Simulation summary

Calculations on K2CuAuI6 [I4/mmm, tetragonal] with PBEsol (remark: doubtful: two programs disagree under PBEsol) yield a calculated band gap of 0.40 eV.

Calculations on La2As4O8BrCl [I4/mmm] with M06-SX yield a calculated minimum vertical band gap of 2.042 eV.

Calculations on Hg2InBi5 [Cm, monoclinic] with PBEsol yield a lattice parameter a of 9.627 angstrom, a lattice constant b of 8.827 angstrom, a lattice constant c of 6.961 angstrom, a ρ of 11.28 g cm⁻³, a nearest-neighbor distance averaged over all atoms of 3.110 angstrom and a lattice parameter β (conventional cell) of 129.0 degrees.

With rev-vdW-DF2, we obtain for Mg2CdI6 [C2/m, monoclinic] (at 8 gigapascals) a directionally averaged hole effective mass (harmonic mean) of 0.688 m0.

With PBEsol, we obtain for Zn2SbNi3O8 [R-3m, rhombohedral] (remark: not the ground state; without LO-TO splitting) a highest-frequency Γ mode without LO–TO splitting of 654 cm-1.

With MACE-MPA-0 (machine-learned potential), we obtain for Nb2Mn [I4/mmm, tetragonal] a volume per atom of 15.6 A^3/atom.

Calculations on Ir6LiAl5 [Cmmm, orthorhombic] (+1.5% [001] uniaxial strain, lateral dimensions fixed) with MS-PBEl yield a DOS near E_F (about ±0.4 eV) of 0.208 states/eV per atom.

With HSE06, we obtain for YGaO3 [Pm-3m, cubic] a calculated band gap of 4.29 eV.

Experimentally, Ta (P-421m) has a volume of 18.44 Å³/atom (295 K, diffraction). Calculations on hexagonal close-packed tantalum metal with LDA yield a volume per atom of 17.6 A^3/atom.

Calculations on TiMoRuCo3 [R3m] with mBEEF yield a DOS near E_F (about ±0.2 eV) of 1.495 states/eV per atom.

Calculations on Rb3NbSe3Te [R3m, rhombohedral] with LDA yield a calculated band gap of 1.69 eV.

In experiments on BiVO4 (I41/amd), the volume is 14.63 Å³/atom (diffraction). With PBEsol, we obtain for dreyerite (BVO) a volume per atom of 14.3 A^3/atom.

Calculations on InCuO [P21/m] (at 4.5 GPa) with r²SCAN yield a DOS near E_F (about ±0.4 eV) of 0.142 states/eV per atom.

With LDA, we obtain for PtAuAs2 [P-3m1, trigonal] a DOS near E_F (about ±0.2 eV) of 0.450 states/eV per atom and a mean Fermi speed of 6.084 10⁵ m/s.

With HISS+SOC, we obtain for LaPdCuCd [R3m, rhombohedral] a calculated band gap of 0.00 eV.

Calculations on KMg4PAs2 [P4/mmm, tetragonal] (at 1 gigapascals) with LDA yield an electron effective mass of 0.37 m0.

With optB88-vdW, we obtain for carbon diselenide (CSe2) [P4_2/mnm, tetragonal] a volume per atom of 30.1 A^3/atom.

Calculations on K2CdH4 [I4/mmm, tetragonal] (constrained to the K2MgH4 lattice) with HSE06@PBE yield a calculated band gap of 1.89 eV.

With r²SCAN, we obtain for WRhNi2 [P4/mmm, tetragonal] (constrained to the TaRhNi2 lattice) a net magnetic moment μ of 0.23 μ_B/atom.

With r²SCAN, we obtain for Mn2Co2Al7 [C2/m, monoclinic] (+2% (001) biaxial strain, out-of-plane dimension fixed) a net magnetic moment μ of 0.62 μ_B/atom.

Calculations on Ga3Cu3SeS5 [P31m, trigonal] with HSE06 yield a ρ of 5.015 g cm⁻³, a nearest-neighbor distance averaged over all atoms of 2.317 angstrom, a lattice parameter a of 6.222 angstrom, a lattice constant c of 6.310 angstrom and a ⟨d_NN⟩ (Ga site, 6-fold coordination) of 2.502 angstrom.

Calculations on WRu2Pt [Amm2] (-3% biaxial strain in the (001) plane, other dimensions held) with revTPSS yield a calculated band gap of 0.00 eV.

Calculations on Ba2LaTaO6 [R-3, rhombohedral] with r²SCAN yield a volume per atom of 16.2 A^3/atom.

With r²SCAN+D3(BJ), we obtain for As2SO2 [P1] a volume per atom of 19.1 A^3/atom.

With PBEsol, we obtain for SrIr2B2 [Fddd, orthorhombic] a formation enthalpy of -0.61 eV per atom.

Calculations on MoMnAs [P-43m] (+1.5% uniaxial strain along [110]) with HSE06 yield a DOS near E_F (about ±0.4 eV) of 0.192 states/eV per atom, an E_strained − E_unstrained of 2.026 meV/atom and a uniaxial stress (tension positive) of 2.909 GPa.

Calculations on Hf3AlC [Cmcm, orthorhombic] with PBEsol yield a formation enthalpy of -0.63 eV per atom.

Calculations on La2Pd4In3Si [P-4m2, tetragonal] with MS-PBEl yield a volume per atom of 21.8 A^3/atom.

Calculations on NbCo5 [Cmmm, orthorhombic] (in the ferromagnetic phase) with PBEsol+SOC yield a net magnetic moment μ of 0.76 μ_B/atom.

Calculations on Na2InAlSe4 [I-4] with OFR2 yield a directionally averaged hole effective mass (harmonic mean) of 0.618 m0.

With CHGNet 0.3.0+D3(BJ) (machine-learned potential), we obtain for Bi2OS2 [P4/nmm] (at 2 GPa) a volume per atom of 20.1 A^3/atom.

With PBEsol+D3, we obtain for aluminium telluride (Al2Te3) [Imm2, orthorhombic] a volume per atom of 30.3 A^3/atom.